## sodium beryllium phosphide (NaBeP) (space group P6_3/mmc, No. 194), neutral antisite Na on the Be sublattice, pure-element reservoirs, 54-atom supercell
PBEsol results
formation energy: 2.47 eV

## Sr4SbBr5 (space group C2/m)
HSE06 results
computed band gap: 2.22 eV

## intermetallic Sr2Ir(110) (space group Fm-3m, No. 225), 10.1 Å thin film
r²SCAN+D3(BJ)-ATM results
density of states within about 0.2 eV of the Fermi level: 0.946 states/eV per atom

## GeSi5C6 (space group Cm, No. 8), Si-site Al (site 4 of 5), doped with 4% aluminum
r²SCAN+D3(BJ) results
density of states within about 0.4 eV of the Fermi level: 0.064 states/eV per atom

## hafnium tantalum carbide (HfTaC2) (space group P4/nmm, No. 129), (110) face, 6.8 Å thin film
PBEsol results
surface energy: 1.79 J/m2

## barium copper chromium arsenide (BaCuCrAs2) (space group I-4m2, No. 119), neutral Cr vacancy, pure-element reservoirs, 25-atom supercell
r²SCAN results
formation energy: 1.26 eV

## intermetallic Pd9CuIn2 (space group P4/mmm, No. 123)
optB88-vdW results
density of states within about 0.4 eV of the Fermi level: 0.833 states/eV per atom

## Cd3Zn13Au2Se12Te6 (space group Cm, No. 8), middle impurity pair
r²SCAN+rVV10+SOC results
remark: doubtful: it includes the strain energy of another functional's geometry
interaction energy of the pair (negative for attraction): -0.176 eV

## Rb2VCl3F(100) (space group Immm, No. 71), 6.3 Å thin film
PBEsol results
remark: not the ground state
magnetic moment: 0.43 μB/atom

## Ta7Cr6 (space group R-3m)
HSE06 results
remark: doubtful: it includes the strain energy of another functional's geometry
formation energy: 0.45 eV/atom

## K2Rh2Se3S (space group Cm, No. 8)
r²SCAN results
elastic Debye temperature: 302.9 K

## HgSnBi2, (11-20) film, about 9 Å thick ({110} on the underlying cubic axes)
r²SCAN results
remark: doubtful
density of states within about 0.2 eV of the Fermi level: 0.591 states/eV per atom

## Al3AsSb2 (space group P6_3mc, No. 186)
PET-MAD-S 1.6 (machine-learned potential) results
remark: without LO-TO splitting
highest zone-center phonon: 355 cm-1

## intermetallic FePt(100) (space group C2/m, No. 12), 17.3 Å thin film
MEAM (force field) results
surface energy: 2.34 J/m2

## intermetallic Sc2Cu2Sn(100) (space group P4/mbm, No. 127), 10.6 Å thin film
N12 results
work function: 3.15 eV

## calcium tin antimonide (CaSn2Sb2) (space group P2_1/m, No. 11)
PBEsol results
volume: 26.9 Å³/atom

## ZnVAlO4 (space group Imma), neutral O vacancy (next to 2 Al, 1 V and 1 Zn), 28-atom cell
HSE12 results
net spin moment of the cell: 8 μB
largest spin moment on one atom: 1.666 μB

## molybdenum zinc indium fluoride (MoZnInF6) (space group P312, No. 149), (11-20) face, 5.5 Å thin film
r²SCAN+rVV10 results
ionization potential: 5.06 eV

## iron oxide (Fe2O3) (space group R-3c, No. 167), O-site Br, site fraction 1/24
HSE06 results
largest spin moment on one atom: 4.125 μB

## intermetallic MoPd6Zn (space group P4/mmm, No. 123)
WC results
density of states within about 0.4 eV of the Fermi level: 0.632 states/eV per atom

## La8Ge5Te (space group I-4, No. 82), neutral Ge vacancy (site 2 of 2), simulation box of 28 atoms
r²SCAN results
mean outward shift of the defect site's first shell of neighbours: 0.077 Å
largest shift of a host atom: 0.139 Å

## Mn2PtPd (space group Pmmm)
MS1 results
remark: not the ground state
magnetic moment: 2.24 μB/atom

## intermetallic Ta3Mo4Cr(110) (space group P4/mmm, No. 123), 6.7 Å thin film
HSE06 results
remark: doubtful: it includes the strain energy of another functional's geometry
surface energy: 3.17 J/m2

## Cd8O2SeS5 (space group Pm, No. 6)
WC results
computed band gap: 0.63 eV

## Cr16Si2Al9 (space group Fmm2, No. 42), far configuration
HSE06 results
density of states within about 0.4 eV of the Fermi level: 0.456 states/eV per atom

## SnSSe (space group C2/c, No. 15), 2D form, 1 ML
mBEEF results
hole mass (harmonic mean over directions): 0.662 m_e

## K2GeF6 (space group Fm-3m, No. 225)
HSE06 results
formation energy: -2.87 eV/atom
lab value: K2GeF6 (P-3m1): formation enthalpy -2603 kJ/mol (at 298 K, by solution calorimetry)

## HfRhAl (space group Pnma)
r²SCAN+SOC results
density of states within about 0.4 eV of the Fermi level: 0.466 states/eV per atom

## tantalum nickel boride (TaNiB) (space group Cmcm, No. 63), (001) face, 6.1 Å thin film
WC results
work function: 4.49 eV

## NbOCl2Br (space group C2, No. 5), Br-site S, site fraction 1/6
r²SCAN+D3(BJ) results
net spin moment of the cell: 1 μB
largest spin moment on one atom: 0.649 μB

## Zr3Pd4SbPAs2 (space group Fmm2, No. 42)
HSE06 results
mean distance from P to its 4 nearest neighbours: 2.556 Å

## Ca2Ni (space group Pnma)
r²SCAN results
formation energy: -0.08 eV/atom